| crystal | symmetry | system | method | remark | maximum zone-center phonon frequency (no LO-TO splitting) [cm^-1] | lab value |
|---|---|---|---|---|---|---|
| ordered Hf0.5Zr0.5C | R-3m | - | DFT (r2SCAN) | without LO-TO splitting | 688 | - |
| zinc blende gallium antimonide | - | at 4 GPa | PET-OMAD-S (machine-learned potential) | without LO-TO splitting | 235 | GaSb (F-43m): highest zone-centre phonon 226 cm⁻¹ (by Raman scattering, on a bulk sample) |
| zinc blende cadmium telluride | - | -2% biaxial strain in the (001) plane | PET-MAD-S 1.6 (machine-learned potential) | without LO-TO splitting | 142 | unstrained CdTe (F-43m): highest zone-centre phonon 141 cm⁻¹ (Raman scattering) |
| 2H delafossite copper indium oxide | - | at 8 GPa | DFT-PBEsol | without LO-TO splitting | 761 | CuInO2 (3-layer polytype, R-3m) at ambient pressure: highest zone-centre phonon 678 cm⁻¹ (powder, Raman) |
| AgMo3 | P4/mmm | - | PET-OMat-S (machine-learned potential) | without LO-TO splitting | 242 | - |
| ordered AlP0.25As0.75 | R3m | - | PET-OMat-S (machine-learned potential) | without LO-TO splitting | 427 | - |
| Nb1 Ru2 Ti1 | P4/mmm | - | DFT-PBEsol | without LO-TO splitting | 295 | - |
| Ni1 Pd1 Si4 | P4/mmm | - | DFT-PBE | without LO-TO splitting | 345 | - |
| ThCr2Si2-type LaCo2Si2 | I4/mmm | - | DFT-PBEsol | without LO-TO splitting | 388 | - |
| Al3 Rh1 | Pm-3m | - | PET-OMat-S (machine-learned potential) | without LO-TO splitting | 353 | - |
| chalcopyrite copper indium diselenide | - | - | PET-OMAD-S (machine-learned potential) | without LO-TO splitting | 208 | highest zone-centre phonon 212 cm⁻¹ (unpolarised far-infrared reflectivity) |
| Be1 Si1 Ta1 | P63/mmc | - | DFT (LDA) | without LO-TO splitting | 734 | - |
| alpha-hafnium | - | at 3 GPa | DFT-PBE | without LO-TO splitting | 107 | - |
| Al2 As3 B1 | P3m1 | +1.2% shear strain between [1-100] and [0001] | DFT-PBEsol | without LO-TO splitting | 629 | - |
| C2 Si1 Ta1 | P-6m2 | - | DFT-PBEsol | without LO-TO splitting | 783 | - |
| CdCl2-type CdBr2 | R-3m | at 4 GPa | PBE+D3(BJ) | without LO-TO splitting | 173 | - |